Simulation summary

formula; space group; case; method; remark; result; measured
ZnPbF6; R-3; +2% uniaxial strain along [1-100]; PBEsol; -; "energy relative to the unstrained cell 0.445 meV/atom; uniaxial stress, positive in tension 0.494 GPa"; -
K2HOCl; P21/m; +2% uniaxial strain along [001]; MACE-MPA-0 (machine-learned potential); -; "energy relative to the unstrained cell 0.326 meV/atom; uniaxial stress, positive in tension 0.208 GPa"; -
CuGaAl; F-43m; -; r2SCAN; -; "lattice constant a 5.719 Å; density 5.690 g/cm³; mean distance to the nearest neighbour 2.477 Å; shortest distance from Cu to another atom 2.477 Å"; -
Ag2In2TeSe3; C2; -; SevenNet-0 (machine-learned potential); -; formation energy -0.4 eV/atom; -
RaAs2O6; P-31m; -; r2SCAN+D3(BJ); -; hole mass (harmonic mean over directions) 2.138 m_e; -
Pb5S4Se; I4/mmm; -; r2SCAN; -; mean electron effective mass 0.17 m_e; -
MgZnTiSnO6; R3; -; PBEsol; -; "mean electronic relative permittivity 4.888; long-wavelength refractive index (mean over directions) 2.211; birefringence (extraordinary less ordinary index) -0.215"; -
HfAg2Zn; Fm-3m; -; HSE06; -; volume 18 Å³/atom; -
Fr2LuAgBr6; Fm-3m; -0.75% uniaxial strain along [110]; HSE06; -; theoretical smallest direct gap 4.627 eV; -
Cs3H2F; Fmmm; -; HISS; -; theoretical band gap 4.0 eV; -
TaHfCN; R3m; -; LDA (VWN); -; "density of states within about 0.2 eV of the Fermi level 0.299 states/eV per atom; mean Fermi velocity 7.568 10⁵ m/s"; -
WMoPt2; P4/mmm; -; HSE06; doubtful: it includes the strain energy of another functional's geometry; formation energy -0.2 eV/atom; -
Hg2GeO4; Fddd; -; r2SCAN; -; theoretical band gap 1.6 eV; -
Cd4HgTe5; R3m; +1.5% shear strain between [11-20] and [0001]; Stillinger-Weber (force field); -; "energy relative to the unstrained cell 0.405 meV/atom; shear stress 0.253 GPa"; -
InGaAl2N4; R-3m; -1% biaxial strain in the (0001) plane; r2SCAN; -; "lattice constant a 2.969 Å; lattice constant c 29.75 Å; density 6.461 g/cm³; mean distance to the nearest neighbour 2.082 Å; shortest distance from N to its first shell of neighbours 2.041 Å; longest distance from N to its first shell of neighbours 2.259 Å"; -
Al7NP3As3; R3m; -; PBEsol; -; "elastic constant C33 175.5 GPa; elastic constant C44 34.24 GPa; Poisson's ratio (Hill average) 0.366; Vickers hardness (empirical estimate) 3.770 GPa; longitudinal speed of sound in a polycrystal 6.175 km/s; transverse speed of sound in a polycrystal 2.838 km/s"; -
Cu2TlBSe4; I-4; -; SOGGA11-X; doubtful: it includes the strain energy of another functional's geometry; energy of mixing from CuBSe2 and CuTlSe2 in the I-42d structure 19.50 meV/atom; -
L21 MnCo2Ge; -; -0.8% uniaxial strain along [111]; MACE-MPA-0 (machine-learned potential); -; lowest optical phonon at the zone centre (negative if imaginary) 207.6 cm⁻¹; -
MnCo5Ni2; I4/mmm; -; MACE-MPA-0 (machine-learned potential); -; bulk modulus 186 GPa; -
M'-lutetium tantalate; P2/c; -; PET-OMAD-S (machine-learned potential); -; volume 12 Å³/atom; volume = 11.92 Å³/atom (diffraction)
RbSnTe2F; P21/m; -; r2SCAN; -; mean distance from the Te site to its first shell of neighbours 3.046 Å; -
CsCl-type cobalt monosilicide; Pm-3m; +1% uniaxial strain along [001], other dimensions held; PBEsol+DMFT; -; "largest lasting moment of a d shell in the paramagnet 0.259 μB; largest instantaneous moment of a d shell 1.315 μB; mass enhancement of the quasiparticles 1.449"; -
MnPt5; Cmmm; +2% biaxial strain in the (010) plane; HSE06; -; volume 15 Å³/atom; -
Cd2HgSe3; Cc; +1.5% biaxial strain in the (001) plane; PBEsol; -; volume 29 Å³/atom; -